copper selenite (CuSeO₃) (space group #2) | r2SCAN+D3(BJ) (remark: not the ground state; without LO-TO splitting) | highest phonon wavenumber at q = 0 (without LO–TO splitting) 806 1/cm
tiemannite (mercury selenide), (110) biaxial strain, ε = -2% | DFT (r2SCAN) | mean atomic volume 29.0 Å^3/atom; vs observed: unstrained HgSe (F-43m): volume 28.07 Å³/atom (diffraction)
RbZnSb (space group #187) | hybrid DFT (HSE06) | calculated bandgap energy 1.11 eV
Pb₃MoO₆ (space group #148) | DFT (r2SCAN) | min. optical phonon freq. at Γ (imag. as negative) -79.07 1/cm